Calculated properties

optB86b-vdW gives I2Pd2Se (#141) a volume per atom of 34.4 Å³/atom.

r2SCAN predicts that NH6PO4 (I-42d) has a volume per atom of 8.6 Å³/atom. In experiments on NH6PO4 (P212121), the volume is 8.85 Å³/atom (diffraction).

r2SCAN gives Ge2Mg6Si (#71) a volume per atom of 21.3 Å³/atom.

r2SCAN predicts that WCo7 (P-6m2) has a volume per atom of 11.1 Å³/atom.

r2SCAN predicts that KBa2Ga2F11 (I4/mmm) has a volume per atom of 16.4 Å³/atom.

r2SCAN predicts that Ge2Zr (#63) has a volume per atom of 18.3 Å³/atom. As measured, it has a volume of 17.78 Å³/atom (diffraction).